{"formula": "ordered In₀.₅Ga₀.₅P", "sg": "P3m1, trigonal", "xc": "PBEsol", "atomic volume [Å³/atom]": 22.6}
{"formula": "zinc-blende GaAs", "sg": "F-43m", "xc": "bond-order (force field)", "atomic volume [Å³/atom]": 22.7, "experiment": "volume = 22.59 Å³/atom (diffraction)"}
{"formula": "GaMg₂Pt", "sg": "F4̄3m, cubic", "xc": "LDA", "atomic volume [Å³/atom]": 15.7}
{"formula": "Ag₂As₂CdHgS₆", "sg": "P1, triclinic", "xc": "PBEsol", "atomic volume [Å³/atom]": 21.5}
{"formula": "B2 RuAl", "sg": "Pm-3m", "case": "at 7.5 GPa", "xc": "RPBE", "atomic volume [Å³/atom]": 13.3, "experiment": "RuAl (Pm-3m) at ambient pressure: volume = 13.39 Å³/atom (diffraction)"}
{"formula": "ordered Mg₀.₅Zn₀.₅Se", "sg": "R3̄m, rhombohedral", "xc": "LDA", "atomic volume [Å³/atom]": 19.1}
{"formula": "Ge2PdNiSi4", "sg": "Pm", "xc": "PBE", "atomic volume [Å³/atom]": 16.9}
{"formula": "ordered Ge₁.₅Si₁.₅N₄", "sg": "Pm, monoclinic", "case": "-0.75% biaxial strain in the (001) plane", "xc": "MACE-MPA-0 (machine-learned potential)", "atomic volume [Å³/atom]": 11.5}
{"formula": "LaNbO₆Pb₂", "sg": "Pmm2, orthorhombic", "xc": "r²SCAN+rVV10", "atomic volume [Å³/atom]": 17.0}
{"formula": "Sc2O2Se", "sg": "I4/mmm", "case": "at 6 GPa", "xc": "PBEsol", "atomic volume [Å³/atom]": 13.7}
{"formula": "O₆Sc₂SrTi", "sg": "R32, rhombohedral", "xc": "PBE", "atomic volume [Å³/atom]": 12.9}
{"formula": "HfLaNaO₆Ti", "sg": "F4̄3m, cubic", "xc": "r²SCAN", "atomic volume [Å³/atom]": 12.5}
{"formula": "In₅Sn", "sg": "R32, rhombohedral", "xc": "LDA", "atomic volume [Å³/atom]": 25.2}
{"formula": "MnO₆Sr₂Ti", "sg": "Fm3̄m, cubic", "xc": "LDA", "atomic volume [Å³/atom]": 10.9}
{"formula": "Se₅SnW", "sg": "Pmn2₁, orthorhombic", "case": "at 2.5 GPa", "xc": "PET-OMat-S (machine-learned potential)", "atomic volume [Å³/atom]": 26.0}
{"formula": "BiPS4", "sg": "I-4", "xc": "LDA", "atomic volume [Å³/atom]": 22.6, "experiment": "BiPS4 (Ibca): volume = 24.13 Å³/atom (diffraction)"}
{"formula": "FeNi₃", "sg": "R3̄m, rhombohedral", "case": "-0.5% biaxial strain in the (11-20) plane", "xc": "EAM (force field)", "atomic volume [Å³/atom]": 10.7, "experiment": "unstrained FeNi3 (Pm-3m): volume = 11.14 Å³/atom (diffraction)"}
{"formula": "hexagonal gallium(III) nitride", "xc": "PBEsol", "atomic volume [Å³/atom]": 11.4, "experiment": "volume = 11.52 Å³/atom (diffraction)"}
{"formula": "Al₂InLuO₆", "sg": "Cm, monoclinic", "xc": "MACE-MPA-0+D3(BJ) (machine-learned potential)", "atomic volume [Å³/atom]": 12.1}
{"formula": "nickel monoboride (NiB)", "sg": "Cmcm, orthorhombic", "case": "+1.5% uniaxial strain along [001]", "xc": "LDA", "atomic volume [Å³/atom]": 7.7, "experiment": "unstrained NiB (Cmcm): volume = 8.02 Å³/atom (diffraction)"}
{"formula": "stannic oxide (SnO₂)", "sg": "P3₁21, trigonal", "xc": "PBE", "atomic volume [Å³/atom]": 18.3, "experiment": "SnO2 (P42/mnm): volume = 11.91 Å³/atom (diffraction)"}
{"formula": "BIn₂N₇Sc₄", "sg": "Imm2, orthorhombic", "xc": "PBE", "atomic volume [Å³/atom]": 11.6}
{"formula": "AgAu₆RbS₄", "sg": "Cm, monoclinic", "xc": "PET-OMat-S (machine-learned potential)", "atomic volume [Å³/atom]": 27.6}
{"formula": "PZO (PbZrO₃)", "sg": "Amm2, orthorhombic", "xc": "PBEsol", "atomic volume [Å³/atom]": 14.5, "experiment": "volume = 14.36 Å³/atom (diffraction)"}